Calculated properties

compound  space group  system  functional  result
rock-salt PbPo  -  -  r²SCAN+rVV10  shear modulus 25 GPa; Young's modulus 63 GPa
(110)-oriented Pd3S4 surface  Fd-3m  -  RPBE  surface energy 0.43 J/m²
(001)-oriented HfZrSb surface  I4/mmm  -  RPBE  adsorption energy of whole H2O in RPBE -0.41 eV
SrY2F8  C2/m  -  an estimate of Ce³⁺'s light (PBEsol ΔSCF and a learned potential's force constants)  estimated Stokes shift of Ce³⁺ 0.16 eV; estimated width of each of Ce³⁺'s two emission bands at 300 K 162 meV
Eu3Pt13B2  P6/mmm  -  r²SCAN+rVV10  volume 16.9 Å³ per atom
Sr2GaTaO6  I4/m  (211) surface  DFT-r2SCAN  surface energy 1.42 J/m²
Sm2Ta3O8S2  Pnnm  -  DFT-r2SCAN  shear modulus 75 GPa; Young's modulus 194 GPa
ZnNi9O10  P-1  neutral O vacancy  r²SCAN+U  change of the net moment by a vacancy 0.00 μB